Na2W2O7 (Cmce): theory against experiment

Formation energy. Calculations give -2.311 eV/atom with r²SCANh, -2.328 eV/atom with r²SCAN, corrected for spin-orbit coupling, -2.398 eV/atom with DFT-LDA, -2.338 eV/atom with r²SCAN, -2.192 eV/atom with GGA-PBEsol, -2.092 eV/atom with revPBE, -2.188 eV/atom with GGA-PBE, -2.256 eV/atom with PBE+U, -2.271 eV/atom with r²SCAN0, -2.174 eV/atom with PBE0, -2.365 eV/atom with BLYP, -2.098 eV/atom with RPBE, -2.378 eV/atom with B3LYP and -2.165 eV/atom with HSE. Experiment gives -2401 kJ/mol, or -2.262 eV/atom (formation enthalpy), -2485 kJ/mol, or -2.341 eV/atom (formation enthalpy) and -574.8 kcal/mol, or -2.266 eV/atom (formation enthalpy, 298 K).

Volume. Calculations give 14.1 Å³/atom with r²SCAN+D3, 14.15 Å³/atom with r²SCAN0, 15.17 Å³/atom with PBE+U, 15.83 Å³/atom with revPBE, 14.17 Å³/atom with r²SCAN+D4, 13.65 Å³/atom with DFT-LDA, 15.11 Å³/atom with GGA-PBE, 15.54 Å³/atom with BLYP, 14.04 Å³/atom with r²SCAN+rVV10, 14.64 Å³/atom with HSE, 14.2 Å³/atom with HSEsol, 14.48 Å³/atom with GGA-PBEsol, 14.63 Å³/atom with PBE0 and 14.35 Å³/atom with r²SCAN. In the lab it is 14.36 Å³/atom (diffraction).

Static dielectric constant. Calculations give 8.73 with DFT-LDA, 8.67 with HSE, 8.48 with r²SCAN+rVV10, 8.51 with r²SCAN+D3, 9.19 with PBE+U, 8.55 with r²SCAN+D4, 8.16 with r²SCAN0, 10.1 with revPBE, 8.6 with r²SCAN, 9.49 with GGA-PBE, 9.17 with GGA-PBEsol, 8.46 with HSEsol, 8.65 with PBE0 and 9.73 with BLYP. Measurements give 8.1 (ceramic, microwave frequency).